PBE+rVV10L gives Al2B4N3Sb3 (space group P3m1) (remark: doubtful: it includes the strain energy of another functional's geometry) a formation energy of 0.4 eV per atom. optB88-vdW predicts that trigonal Cd3STe2 (space group #164) (remark: doubtful: it includes the strain energy of another functional's geometry) has a formation energy of -0.4 eV per atom. GGA-PBEsol gives W3MoO8 (space group P-6m2) (remark: doubtful: it includes the strain energy of another functional's geometry) a formation energy of -2.0 eV per atom. GGA-PBE predicts that spinel silicon nitride (remark: doubtful: it includes the strain energy of another functional's geometry) has a formation energy of -0.9 eV per atom. Experimentally, Si3N4 (Fd-3m) has a formation enthalpy of -776 kJ/mol (powder, oxide melt drop solution calorimetry). revTPSS gives MnFePt6 (space group P4/mmm) (remark: doubtful: it includes the strain energy of another functional's geometry) a formation energy of -0.3 eV per atom. PW91 gives tetragonal NiCu2Zn (space group #123) a formation energy of -0.1 eV per atom. GGA-PBEsol predicts that orthorhombic MoSnSe4 (space group #74) has a formation energy of -0.3 eV per atom. GGA-PBE gives MgCdSe2 (space group R3m) a formation energy of -0.9 eV per atom. GGA-PBEsol predicts that RbLaSi2O6 (space group P4/mmm) has a formation energy of -2.7 eV per atom. optB88-vdW gives TiSn4S8Se2 (space group P3m1) (remark: doubtful: it includes the strain energy of another functional's geometry) a formation energy of -0.7 eV per atom. MACE-MPA-0 (machine-learned potential) gives orthorhombic InNa3Se2 (space group #47) a formation energy of -0.6 eV per atom. PBE+D3(BJ) gives SnCdS2 (space group Cm) a formation energy of -0.5 eV per atom. GGA-PBE predicts that monoclinic Sc3Zn2InO8 (space group #8) has a formation energy of -2.5 eV per atom. PBE+U gives Co2Mn3FeO8 (space group R-3m) a formation energy of -1.7 eV per atom. PW91 gives tetragonal Y4Pd4AlBi (space group #83) a formation energy of -0.9 eV per atom. GGA-PBE gives In2GaNAs2 (space group Cm) (remark: doubtful: it includes the strain energy of another functional's geometry) a formation energy of -0.1 eV per atom. r²SCAN predicts that monoclinic Ga2NbSbO8 (space group #8) has a formation energy of -2.1 eV per atom. r²SCAN gives trigonal HfTa5C6 (space group #164) (remark: doubtful: it includes the strain energy of another functional's geometry) a formation energy of -0.8 eV per atom. SevenNet-l3i5 (machine-learned potential) gives cubic LaCuO3 (space group #221) (relaxed from Pm-3m) a formation energy of -2.0 eV per atom. LAK gives rhombohedral ordered AlP0.5As0.5 (space group #160) a formation energy of -0.7 eV per atom. GGA-PBE predicts that PtPd3GeSi3 (space group Pm) has a formation energy of -0.5 eV per atom. r2SCAN+D3(BJ) gives CdHgZnS3 (space group P3m1) (remark: doubtful: it includes the strain energy of another functional's geometry) a formation energy of -0.7 eV per atom. PBE+U gives orthorhombic LiAsVO4 (space group #63) a formation energy of -2.1 eV per atom. GGA-PBEsol predicts that hexagonal Co2Pt2PbGe (space group #187) has a formation energy of 0.2 eV per atom.